Th3Sb4 in I-43d, S substituting for Sb, 1 in 16 | r2SCAN | lattice constant a 9.426 Å | mean distance from the doped site to its 9 nearest neighbours 3.370 Å | change in volume per atom -1.227 %
aluminum niobate (AlNbO4) in I4_1md, No. 109, Hg atom occupying an Al lattice site, 1 in 6 | HSE06 (remark: doubtful: a missing or small moment may come from starting with too little spin, or none) | computed gap between filled and empty levels 0.000 eV
Ni3Pd in R-3m, No. 166, (11-20) surface, 7.7 Å film | r2SCAN | computed band gap 0.00 eV
YPtNi in P31m, Co substituting for Ni (next to 6 Pt and 3 Y), 1 in 9 | r2SCAN | density of states within about 0.4 eV of the Fermi level 0.640 states/eV per atom | spin polarisation near the Fermi level -9.53 % | net spin moment of the cell 1.674 μB | largest spin moment on one atom 1.616 μB
RbK3In4Sb4H4 in R3m | PBEsol0 | computed band gap 1.99 eV
PdCrAs in Pnma, No. 62, (0 1 0) surface, 3.8 Å film | r2SCAN+rVV10 | surface energy 1.36 J/m²
Mg2SiTe4 in I-42m, Ga substituting for Si, 1 in 8 | r2SCAN+D3(BJ)-ATM | substitution energy 0.21 eV
MoPt2Si3 in Pmc21, Co substituting for Pt (10-fold site), 1 in 8 | PBEsol | density of states within about 0.4 eV of the Fermi level 0.214 states/eV per atom
CoFe4Zr5 in P4/mmm, No. 123 | PBEsol | bulk modulus 167 GPa
ScAgSn in P63mc | PBEsol | volume 20.8 Å³ per atom [experiment: ScAgSn (P-62m): volume 20.94 Å³/atom (293 K, diffraction)]
AlCuNiIr in F-43m, No. 216, (1 1 0) surface, 6.2 Å film | r2SCAN (remark: doubtful: the cell's symmetry or starting geometry may have kept it from a lower structure) | work function 5.01 eV
PbB2O3F2 in P31m, No. 157, neutral O vacancy defect, 24-atom cell | rMGGAC | computed widest gap near the Fermi level 3.848 eV | computed gap between filled and empty levels 3.848 eV
Zn5Zr4Ca in P4/mmm, No. 123, (1 0 1) surface, 6.6 Å film | HSE06 | density of states within about 0.2 eV of the Fermi level 0.699 states/eV per atom
ZrHf6N7 in C2/m, No. 12, O atom occupying a N lattice site (site 3 of 4), 1 in 21 | r2SCAN+rVV10 (remark: doubtful: it includes the strain energy of another functional's geometry) | substitution energy -0.94 eV
ZnCaSi in P6_3/mmc, No. 194 | PBEsol | density of states within about 0.4 eV of the Fermi level 0.259 states/eV per atom
MoTaN in P4/nmm, No. 129, (1 0 1) surface, 8.6 Å film | PBEsol | computed band gap 0.00 eV
LaSrAs2O8 in I-4, No. 82 | r2SCAN | density of states within about 0.4 eV of the Fermi level 0.760 states/eV per atom
Zn3CdS2Te2 in P3m1, No. 156, (11-20) surface, 6.2 Å film | r2SCAN | surface energy 0.33 J/m²
Al2Cs2P2S in C2/m, No. 12, (0 1 0) surface, 9.9 Å film | LDA (remark: doubtful: it includes the strain energy of another functional's geometry) | surface energy 0.55 J/m²
HfTa5Mn6 in Cmmm, (010) surface, 19.4 Å film | optPBE-vdW | net magnetic moment 0.13 μB per atom
gamma-yttrium disilicate, S atom occupying an O lattice site (site 3 of 4), 2.38% S | r2SCANh (remark: doubtful: the cell isn't fully relaxed) | computed widest gap near the Fermi level 5.930 eV | computed gap between filled and empty levels 5.930 eV
Zr2TiCo3Cu6 in Fmmm | r2SCAN | formation energy -0.09 eV per atom
Zn6Cd2S5Te3 in P3m1, No. 156, In atom occupying a Zn lattice site (site 5 of 6), 1 in 18 | r2SCAN+D3(BJ)-ATM (remark: doubtful: it includes the strain energy of another functional's geometry) | substitution energy 1.72 eV
Rh4Ni in I4/mmm, (101) surface, 7.9 Å film | HSE06 | work function 4.41 eV